Calculated properties

PrCo9P5 (P6_3/mmc) was studied in PBE, where its atomic volume equals 12.6 Å^3/atom. Al2PAs (R3m) (-0.75% [11-20] uniaxial strain) was studied in GFN1-xTB (tight binding), where its atomic volume equals 21.4 Å^3/atom. Within PBE+D3(BJ), Hf4S2Se3Te3 (P3m1) (-1% uniaxial strain along [1-100]) is found to have a mean transverse strain ε_trans of 0.190 %. Within PET-OMat-S (machine-learned potential), MoAg (Pm-3m) is found to have a formation enthalpy of 0.97 eV per atom. TiWAl6 (P4/mmm) (-1.6% equibiaxial strain in (001)) was studied in PW91, where its DOS near EF (about ±0.2 eV) equals 0.321 states/eV per atom, its E(ε) − E(0) equals 7.966 meV atom⁻¹ and its average of the two in-plane principal stresses (tension taken as positive) equals -5.229 GPa. Within SevenNet-l3i5 (machine-learned potential), LiBiO3 (R-3c) (on the lattice of LiNbO3) (remark: without LO-TO splitting) is found to have a maximum zone-center phonon frequency (no LO-TO splitting) of 693 cm⁻¹. AlP (aluminum monophosphide) (P6_3mc) (in the AlAs lattice) was studied in LDA, where its low-frequency dielectric constant equals 11.4. When unstrained AlP (F-43m) is measured, the static permittivity is 9.8 (compilation). Hf3ZrO8 (P-42m) (-2% [001] uniaxial strain) was studied in r2SCAN, where its lowest zone-center optical phonon frequency (negative if imaginary) equals 88.20 cm⁻¹, its one-third of the trace of the high-frequency dielectric tensor equals 4.858, its long-wavelength index of refraction (isotropic average) equals 2.204 and its optical birefringence (extraordinary minus ordinary) equals -0.117. Cd2ZnS2Se (P3m1) (+2.25% (0001) biaxial strain, out-of-plane dimension fixed) was studied in PBEsol, where its me* equals 0.10 m_e. Within optB86b-vdW, TiGe2 (titanium digermanide) (I4/mmm) is found to have a DOS near EF (about ±0.2 eV) of 0.915 states/eV per atom, a ⟨vF⟩ of 4.222 10⁵ m/s and a relative total energy (Fddd phase taken as zero) of 172.6 meV atom⁻¹. Within PBE, Zr4WSi5 (R-3m) (P = 6 GPa) is found to have a DOS near EF (about ±0.2 eV) of 0.365 states/eV per atom. Within AM05, CaF2-type cobalt disilicide is found to have a DOS near EF (about ±0.2 eV) of 0.350 states/eV per atom and a ⟨vF⟩ of 7.394 10⁵ m/s. SiC (I-4m2) was studied in PBE (remark: doubtful: it includes the strain energy of another functional's geometry), where its formation enthalpy equals 0.42 eV per atom. Experiment gives SiC (cubic, F-43m) a formation enthalpy of -65 kJ/mol, or -0.337 eV/atom. Within WC, B2 ruthenium monosilicide (remark: doubtful) is found to have a DOS near EF (about ±0.2 eV) of 0.130 states/eV per atom. Within PBE, chalcopyrite silver gallium disulfide (I-42d) is found to have a cell parameter a of 5.772 Å, a length of lattice vector c of 10.62 Å, a ρ_calc of 4.540 g/cm^3, a mean nearest-neighbour distance of 2.378 Å, a minimum first-shell coordination distance d_min of Ag of 2.563 Å and a distance from silver to the furthest atom in its first coordination sphere of 2.563 Å. In the lab, it shows a = 5.763, c = 10.313 Å (chalcopyrite, single crystal, 298 K, single-crystal x-ray diffraction) and a density of 4.702 g/cm³ (298 K). orthorhombic tridymite (SiO2) (C2221) was studied in PBE, where its lowest zone-center optical phonon frequency (negative if imaginary) equals 46.88 cm⁻¹, its one-third of the trace of the high-frequency dielectric tensor equals 2.192 and its long-wavelength index of refraction (isotropic average) equals 1.480. In experiments on SiO2 (amorphous), the electronic permittivity is 2.15 (high-frequency dielectric constant). In experiments on SiO2 (quartz, P3121), the refractive index is 1.553 (at 589.3 nm, 293 K). Within LDA, ScInN2 (C2/m) (+0.75% equibiaxial strain in (001)) is found to have a cell parameter a of 14.10 Å, a unit-cell edge length b of 3.247 Å, a length of lattice vector c of 6.325 Å, a ρ_calc of 6.653 g/cm^3, a mean nearest-neighbour distance of 2.237 Å and a minimum first-shell coordination distance d_min of N of 2.199 Å. GeScSbTe4 (I-4m2) (under uniaxial strain of +1.5% in the [001] direction, other dimensions fixed) was studied in LDA, where its E(ε) − E(0) equals 2.293 meV atom⁻¹ and its tension-positive uniaxial stress equals 1.583 GPa. Within r2SCAN, SiZrCN (P4/mmm) is found to have an elastic stiffness coefficient c13 of 84.77 GPa, an elastic stiffness coefficient c33 of 318.8 GPa, an elastic stiffness coefficient c44 of 104.7 GPa, a Poisson's ratio νH in the Hill approximation of 0.205, a longitudinal acoustic velocity (polycrystalline average) of 8.826 km s⁻¹ and a transverse elastic wave velocity in the polycrystal of 5.375 km s⁻¹. Within WC, Na3BrI2 (P-3m1) is found to have an atomic volume of 30.9 Å^3/atom. Within PBEsol, ZrCr3N4 (Cmmm) (remark: not the ground state; doubtful) is found to have a DOS near EF (about ±0.2 eV) of 0.493 states/eV per atom and a spin polarization P close to the Fermi level of 39.83 %. Within PBEsol, SrFeCO2 (P4/mmm) (-1.5% [001] uniaxial strain) is found to have a DOS near EF (about ±0.2 eV) of 0.343 states/eV per atom, a spin polarization P close to the Fermi level of -0.97 %, a largest atomic spin magnetic moment of 1.925 μB, an E(ε) − E(0) of 3.472 meV atom⁻¹ and a tension-positive uniaxial stress of -6.140 GPa. delta2-molybdenum mononitride (+4.5% shear, axes [0001] and [11-20]) was studied in PBEsol, where its mean nearest-neighbour distance equals 2.117 Å, its minimum first-shell coordination distance d_min of N equals 2.117 Å and its distance from nitrogen to the furthest atom in its first coordination sphere equals 2.200 Å. Within PBEsol, Ta2VTiSi4 (Pmm2) is found to have a DOS near EF (about ±0.2 eV) of 0.469 states/eV per atom.